When the (100) surface of tetragonal K3In2AlTe6 (space group I4/mcm) is calculated with r2SCAN+rVV10, the surface energy is 0.30 J/m².

We ran HSE06 on cubic MgTe (space group F-43m) and found that its calculated band gap is 3.33 eV. Measurements on MgTe (F-43m) find a band gap of 3.5 eV (quoted in the Experimental column of Table 1).